Simulation summary

Compound & Symmetry & measured & Method & ΔHf [eV atom⁻¹] \\
\hline
Cr₃NiSb₄ & P-3m1, No. 164 & - & r²SCAN & -0.15 \\
Ca₅Pd₂Ag₂ & Cmce, No. 64 & - & r²SCAN & -0.43 \\
Pr₂Nd₂NBr₂Cl₃ & C2/m, No. 12 & - & r2SCAN+rVV10 & -2.10 \\
Sc2Hf3Al & Cmmm & - & r²SCAN & -0.09 \\
LiCe(BH₄)₃Cl & I-43m, No. 217 & - & r²SCAN & -0.49 \\
erbium trialuminide (ErAl₃) & R-3m, No. 166 & - & r²SCAN & -0.46 \\
C₁₀H₉N₃O₂S₂ & P-1, No. 2 & - & r2SCAN+rVV10 & -0.10 \\
Hf4Mn7Ge6 & Im-3m & - & r²SCAN & -0.40 \\
Zr₄InAlN₂ & P-6m2, No. 187 & - & r²SCAN & -1.21 \\
IrPd₅Al₆ & Immm, No. 71 & - & r²SCAN & -0.90 \\
Gd₂USe₅ & Pnma, No. 62 & - & r²SCAN & -1.91 \\
FeScF₆ & Fm-3m, No. 225 & - & r2SCAN+U & -3.44 \\
BaV₂P₂ & I4/mmm, No. 139 & - & r²SCAN & -1.02 \\
Ti₅Ge₃ & I4/mcm, No. 140 & Ti5Ge3 (P63/mcm): formation enthalpy = -558 kJ/mol (give or take 0.052, by the third law with an estimated entropy, at 298 K, by Knudsen effusion mass spectrometry) & r²SCAN & -0.68 \\
Mo₄Al₃ & I4/mmm, No. 139 & - & r²SCAN & -0.23 \\
Mg₂ZnSb₂ & P3m1, No. 156 & - & r²SCAN & -0.35 \\
Bi₂Cu₂InO₄Te₂ & I4/mmm, No. 139 & - & r2SCAN+rVV10 & -0.99 \\
Ca₂NiGa₃ & P6₃/mmc, No. 194 & - & r²SCAN & -0.50 \\
C₃₂H₂₈Co₃N₆O₁₀ & P-1, No. 2 & - & r2SCAN+rVV10 & -0.32 \\
Ta2Nb2In & C2/m & - & r²SCAN & -0.01 \\
Hf₂ZrCoCu₂Al₃ & Amm2, No. 38 & - & r²SCAN & -0.49 \\
Mg₂Pt₅Si & Pbam, No. 55 & - & r²SCAN & -0.83 \\
RbCaBr2F & P4/mmm & - & r2SCAN+rVV10 & -2.73 \\
Zr₄In & Imma, No. 74 & - & r²SCAN & -0.13 \\